Calculated properties

ScInN2 [P4/mmm] | DFT-r2SCAN | volume 12 Å³/atom
Ta3NbSe10 [Pmm2] | SevenNet-0 (machine-learned potential) | volume 27 Å³/atom
Hg2Nb2O7 [Fd-3m], (001)-plane biaxial strain: +1% | DFT-PBEsol | volume 13 Å³/atom
wurtzite ZnO [P63mc], +3% biaxial strain in the (0001) plane | Tersoff (force field) | volume 12 Å³/atom; vs observed: unstrained ZnO (P63mc): volume 11.90 Å³/atom (293 K, diffraction)
In5AlP4As2 [P3m1], (0001)-plane biaxial strain: -3% | DFT-r2SCAN | volume 25 Å³/atom
fluorite-type PtSn2 [Fm-3m] | DFT (LDA) | volume 22 Å³/atom; vs observed: volume 22.25 Å³/atom (diffraction)
HfTaC2 [P2/m], +3.6% uniaxial strain along [100] | SevenNet-0 (machine-learned potential) | volume 12 Å³/atom
SnPtS2Se2 [P2/m] | optB88-vdW | volume 23 Å³/atom
In3Al2N2Sb3 [Imm2] | DFT-PBE | volume 24 Å³/atom
GeSnO4 [Cmmm] | SevenNet-l3i5 (machine-learned potential) | volume 11 Å³/atom
HAuO2 [Pmn21], external pressure of 10 GPa | DFT-PBE | volume 10 Å³/atom
C15 ScIr2 [Fd-3m] | DFT-PBE | volume 17 Å³/atom; vs observed: volume 16.53 Å³/atom (diffraction)
TiB12C2 [R-3m] | PET-OMAD-S (machine-learned potential) | volume 8 Å³/atom
MgHg2S2Se [P3m1] | DFT-PBEsol | volume 26 Å³/atom
Cs2CdSe2O6 [R-3m] | DFT-PBEsol | volume 18 Å³/atom; vs observed: volume 18.52 Å³/atom (298 K, diffraction)
low cristobalite (SiO2), uniaxially strained by -1% along [001] | non-SCC DFTB (tight binding) | volume 13 Å³/atom; vs observed: unstrained SiO2 (P41212): volume 14.11 Å³/atom (10 K, diffraction)
TaMo2ReS8 [P2/m], external pressure of 3 GPa | r2SCAN+D3(BJ) | volume 17 Å³/atom
GeSiO4 [Cmmm], (001)-plane biaxial strain: -1% | DFT-PBEsol | volume 9 Å³/atom
3C-SiC [F-43m] | DFT-r2SCAN | volume 10 Å³/atom; vs observed: volume 10.35 Å³/atom (diffraction)
VNbSe4 [P21/c], alternating spin-up and spin-down (001) planes | DFT-PBEsol | volume 20 Å³/atom
NbWMo2S8 [P3m1] | PBE+D3(BJ) | volume 18 Å³/atom
CoNi2Cu2 [R3m] | EAM (force field) | volume 11 Å³/atom
B2 NbRu [Pm-3m] | DFT-PBE | volume 16 Å³/atom; vs observed: volume 16.14 Å³/atom (diffraction)
TaTi3Si4 [Pmmm] | PET-OMat-S (machine-learned potential) | volume 15 Å³/atom
monoclinic WO3 [P21/c], (100)-plane biaxial strain: -1.2% | DFT-PBEsol | volume 13 Å³/atom; vs observed: unstrained WO3 (P21/c): volume 13.24 Å³/atom (diffraction)
Co2AuGe2 [Pmma] | DFT-PBE | volume 15 Å³/atom
RhNi2Al3 [P-3m1] | LAK | volume 13 Å³/atom
SnGe4Si [P3m1], (11-20)-plane biaxial strain: -0.75% | MACE-MPA-0 (machine-learned potential) | volume 24 Å³/atom
cubic GaAs | rSCAN | volume 23 Å³/atom; vs observed: volume 22.59 Å³/atom (diffraction)
GaAlNSb [P3m1] | DFT-PBE | volume 19 Å³/atom
TiMo2SnSe8 [C2/m], -3% uniaxial strain along [001] | GFN1-xTB (tight binding) (remark: doubtful: it relaxed to a cell whose proportions differ from the given one's by over 8%) | volume 21 Å³/atom
rock-salt NaBr [Fm-3m] | DFT-PBEsol | volume 26 Å³/atom; vs observed: volume 26.65 Å³/atom (305 K, diffraction)